{"compound": "monoclinic HfTi2VO8", "space_group": "P2", "system": "(010)-plane biaxial strain: +1.6%, cell clamped out of plane", "method": "WC", "largest atomic spin magnetic moment [μ_B]": 0.931}
{"compound": "NiO", "space_group": "R-3m", "method": "DFT-LDA", "largest atomic spin magnetic moment [μ_B]": 1.178, "measured": "ordered moment = 1.8 μB (NaCl type, rhombohedrally distorted, for Ni)"}
{"compound": "cubic Mn2Ta2O7", "space_group": "Fd-3m", "system": "ferromagnetic order", "method": "DFT (r2SCAN)", "largest atomic spin magnetic moment [μ_B]": 4.617}
{"compound": "monoclinic Mn2P2O7", "space_group": "C2/m", "system": "C2 starting geometry", "method": "DFT-LDA", "remark": "not the ground state", "largest atomic spin magnetic moment [μ_B]": 4.055, "energy relative to the C2/m phase [meV atom⁻¹]": 0.01}
{"compound": "hexagonal BaCd2Cr6O12", "space_group": "P-6", "method": "DFT (r2SCAN)", "largest atomic spin magnetic moment [μ_B]": 2.930}
{"compound": "orthorhombic CsScV2O7", "space_group": "Pmc2_1", "method": "DFT (r2SCAN)", "largest atomic spin magnetic moment [μ_B]": 0.000}
{"compound": "monoclinic Li4VF8", "space_group": "P2", "method": "DFT (r2SCAN)", "largest atomic spin magnetic moment [μ_B]": 0.970}
{"compound": "CrCl3", "system": "2D slab, ε_biax = -1.5% in plane", "method": "MS2", "largest atomic spin magnetic moment [μ_B]": 2.687}
{"compound": "rhombohedral YBiCr2O6", "space_group": "R3", "method": "DFT (r2SCAN)", "largest atomic spin magnetic moment [μ_B]": 2.902}
{"compound": "orthorhombic Ta3Fe2Rh", "space_group": "Cmmm", "method": "DFT (PBE)", "largest atomic spin magnetic moment [μ_B]": 1.530}
{"compound": "rhombohedral Ni3TeO6", "space_group": "R3", "method": "AM05", "remark": "not the ground state", "largest atomic spin magnetic moment [μ_B]": 1.557, "measured": "ordered moment = 2.03 μB (for Ni, neutron powder diffraction)"}
{"compound": "Rb3PtMnO4", "space_group": "Cmcm", "method": "PBE+U", "largest atomic spin magnetic moment [μ_B]": 3.780}
{"compound": "perovskite KNiF3", "method": "PW91", "largest atomic spin magnetic moment [μ_B]": 1.596, "measured": "ordered moment = 2.2 μB (perovskite, for Ni)"}
{"compound": "hexagonal CsK2V2F9", "space_group": "P6_3/mmc", "method": "DFT (r2SCAN)", "largest atomic spin magnetic moment [μ_B]": 1.870}
{"compound": "orthorhombic GdScO3", "space_group": "Pnma", "system": "biaxially strained by -1% in the (001) plane", "method": "DFT (PBE)", "largest atomic spin magnetic moment [μ_B]": 6.775, "E_strain [meV atom⁻¹]": 2.514, "average of the two in-plane principal stresses (tension taken as positive) [GPa]": -2.939}
{"compound": "trigonal Hg2CrOF5", "space_group": "P3_1", "method": "DFT (r2SCAN)", "largest atomic spin magnetic moment [μ_B]": 2.860}
{"compound": "tetragonal BaNi4Cu5Ge4", "space_group": "I4/mcm", "method": "DFT (PBE)", "largest atomic spin magnetic moment [μ_B]": 0.000}
{"compound": "orthorhombic Cu5MnO4", "space_group": "Aea2", "method": "PBE+U", "largest atomic spin magnetic moment [μ_B]": 4.520}
{"compound": "BaMnFeO4", "space_group": "Cmc21", "method": "PBE+U", "largest atomic spin magnetic moment [μ_B]": 4.160}
{"compound": "cubic PtFe", "space_group": "Pm-3m", "system": "fixed MnFe cell", "method": "DFT (PBEsol)", "largest atomic spin magnetic moment [μ_B]": 1.920, "measured": "unstrained PtFe (P4/mmm): ordered moment = 2.8 μB (for Fe)"}
{"compound": "NaY2FeO6", "space_group": "R-3", "system": "+1.5% uniaxial strain along [0001]", "method": "hybrid DFT (HSE06)", "largest atomic spin magnetic moment [μ_B]": 2.702}
{"compound": "rhombohedral CuCdZn4O6", "space_group": "R3", "method": "WC", "largest atomic spin magnetic moment [μ_B]": 0.544}
{"compound": "K4MoPtF12", "space_group": "R-3m", "method": "PBE+U", "largest atomic spin magnetic moment [μ_B]": 1.099}
{"compound": "hetaerolite (ZnMn2O4)", "method": "PBE+U", "remark": "not the ground state", "largest atomic spin magnetic moment [μ_B]": 3.785}